trigonal Mg4SnZnO6 (P-3m1); AM05; cell volume per atom 10.6 Å³/atom
cubic silane (SiH4) (I-43m); SevenNet-0+D3(BJ) (machine-learned potential); cell volume per atom 11.1 Å³/atom
tetragonal NbZn6Sn (P4/mmm); DFT-r2SCAN; cell volume per atom 16.3 Å³/atom
L12 Pt3Ag (Pm-3m), +1.6% isotropic strain within the (001) plane; DFT (LDA); cell volume per atom 15.1 Å³/atom; vs measured: unstrained Pt3Ag (Pm-3m): volume = 14.83 Å³/atom (diffraction)
tetragonal MgZrRh (P4/nmm); r²SCAN+rVV10; cell volume per atom 18.0 Å³/atom
BaCaZnSe3 (Cmcm); DFT-PBEsol; cell volume per atom 26.4 Å³/atom
Mg2Hg4Se5Te (P3m1); DFT-PBEsol; cell volume per atom 28.9 Å³/atom
InGa3AsBi3 (R3m); DFT-r2SCAN; cell volume per atom 31.2 Å³/atom